DFT results

Formula, Symmetry, System, Theory, Remark, Volume [Å³ per atom], measured
Ta4Ru3, P6/mmm, -, GGA-PBEsol, -, 16, -
As3 Ga2 In2 P1, "Cc, #9", "ordered, space group P1, 58% unlike pairs", GGA-PBEsol, -, 25, -
Sr2Ag2PSb, P-6m2, at 1.5 GPa, HSE12, -, 25, -
Y3ScO6, R-3, -, r2SCAN meta-GGA, -, 14, -
Au1 O8 P3, "C2/m, #12", -, HSE06 hybrid DFT, -, 13, -
Fe1 Se6 Sr2 W1, "Fm-3m, #225", -, r2SCAN meta-GGA, -, 25, -
BiCl₃ (bismuth chloride), "Pmmn, #59", -, rev-vdW-DF2, -, 28, BiCl3 (Pna21): volume = 27.58 Å³/atom (diffraction)
Cu4 Mo1 Pt5, "P4/mmm, #123", -, HSE06 hybrid DFT, -, 14, -
Ir7 Ni1, "Fm-3m, #225", -, SevenNet-0 (machine-learned potential), -, 14, -
C₁₄H₈Fe₂N₆O₄S₄, "P-1, #2", -, rVV10, -, 13, "volume = 12.81 Å³/atom (273 K, diffraction)"
C1 Na4 S1 Sr1, "P-6m2, #187", -, MACE-MPA-0 (machine-learned potential), doubtful: it relaxed to a cell whose proportions differ from the given one's by over 8%, 25, -
O8 Sn3 Ti1, "Immm, #71", (001) in-plane biaxial strain of +1%, MACE-MPA-0 (machine-learned potential), -, 12, -